Computed values

Mg3ZnSi2O8 in R-3m, +1.6% biaxial strain in the (0001) plane | PBEsol | mean electron effective mass 0.32 m_e
Ba₂Cu₂CS in #187 | PET-MAD-S 1.6 (machine-learned potential) | bulk modulus 58 GPa
Lu₂InGaSe₆ in #187 | MACE-MPA-0+D3(BJ) (machine-learned potential) | bulk modulus 61 GPa
NbNBr in #31, uniaxially strained by +0.5% along [100] | rev-vdW-DF2 | volume 21.5 Å³/atom
ScAlN₂ in #123, uniaxially strained by -2% along [100] | RPBE | calculated smallest direct gap 0.694 eV
Co₃Ag in #47, -3% (001) biaxial strain | PBE | density of states within about 0.2 eV of the Fermi level 1.083 states/eV per atom | mean Fermi velocity 2.650 10⁵ m/s | spin polarisation near the Fermi level -72.22 % | largest spin moment on one atom 1.689 μB
SnSi₃ in #63, cell parameters taken from GeSi₃ | r²SCAN | shear modulus (Hill average) 53.03 GPa | Young's modulus (Hill average) 139.9 GPa | Poisson's ratio (Hill average) 0.319 | longitudinal speed of sound in a polycrystal 7.004 km/s | transverse speed of sound in a polycrystal 3.609 km/s
PdNi3Ge2Si2 in Pm, +1.5% biaxial strain in the (010) plane | AM05 | density of states within about 0.2 eV of the Fermi level 0.322 states/eV per atom
half-Heusler ScAuSn, uniaxially strained by -1.5% along [001] | PBE | volume 22.9 Å³/atom; vs measured: unstrained ScAuSn (F-43m): volume = 22.04 Å³/atom (diffraction)
CsRbGa6 in Cm | SevenNet-l3i5 (machine-learned potential) | lowest optical phonon at the zone centre (negative if imaginary) 26.69 cm⁻¹
Ga₃AlP₂As₂ in #156 | PBEsol | lattice constant a 3.918 Å | lattice constant c 12.90 Å | density 4.337 g/cm³ | mean distance to the nearest neighbour 2.392 Å
PbCdS₂ in #160 | SevenNet-l3i5 (machine-learned potential) | volume 30.9 Å³/atom
Hg₂BeTe₃ in #156 | MACE-MPA-0 (machine-learned potential) | formation energy -0.15 eV/atom
GaAlN₂ in #156 | SevenNet-l3i5+D3(BJ) (machine-learned potential) | shear modulus (Hill average) 103.9 GPa | Young's modulus (Hill average) 263.9 GPa | elastic constant C11 343.8 GPa | elastic constant C12 138.2 GPa | elastic constant C13 97.67 GPa | elastic constant C33 363.6 GPa
Mg₄SnN₄ in #215 | revPBE | mean electron effective mass 0.13 m_e
BaSr₂MgGe₂O₈ in #164, cell parameters taken from BaSr₂MgSi₂O₈ | SevenNet-0+D3(BJ) (machine-learned potential) | lowest optical phonon at the zone centre (negative if imaginary) -94.08 cm⁻¹